Crystal  Symmetry  Case  Functional  Theoretical electronic band gap [eV]  experiment
TlKI2  R-3m  at 6 GPa  WC  2.69  -
alpha-CF4  C2/c  +1.5% biaxial strain in the (001) plane, other dimensions held  GW (G0W0 from r²SCAN)  14.59  -
GaNi8Ge2  Immm  -  r²SCAN  0.00  -
TlVF8  Amm2  -  HSE  3.19  -
n-butane (C4H10)  -  at 2 GPa  HISS  9.63  -
C22H17N  C2  at 3 GPa  non-SCC DFTB+LJ (tight binding)  3.53  -
Pd3O8  R-3  on the lattice of Ni3O8  HLE17  0.00  -
inverse spinel Mg2TiO4  Imma  -  HSE  4.35  -
C14H12N2O4  P-1  at 3 GPa  rVV10  1.83  -
SiC  P3m1  -  B1WC  2.70  SiC (8-layer polytype, P63mc): band gap 2.8 eV (optical)
C6H3F3  C2/c  at 1 GPa  MN12-SX  5.52  -
SnZnO3  R32  -  HSE  3.11  SnZnO3 (R-3): band gap 3.7 eV (powder, optical absorption)